DFT results

Task: estimate the PBEsol+DMFT result for Ba2MnSi3 (Fmmm).
Answer: largest lasting moment of a d shell in the paramagnet 3.633 μB and largest instantaneous moment of a d shell 3.728 μB

Task: estimate the DFT-PBEsol result for ordered Sn0.3125Ge0.25Si0.4375 (Pm).
Answer: formation energy 0.14 eV per atom

Task: estimate the DFT-PBEsol result for lanthanum on the barium site (La_Ba) (12-fold site) in Cu2Mg2Ba3Sb4 (P-3m1) (sublattice concentration 1/12) (remark: doubtful).
Answer: net spin moment of the cell 0.318 μB and largest spin moment on one atom 0.049 μB

Q: What does DFT-PBEsol give for antimony on the beryllium site (Sb_Be) in wurtzite BeO (sublattice concentration 1/24)?
A: The calculated widest gap near the Fermi level is 2.400 eV and the calculated gap between filled and empty levels is 0.000 eV.
As measured, undoped BeO (wurtzite, P63mc) has a band gap of 10.6 eV.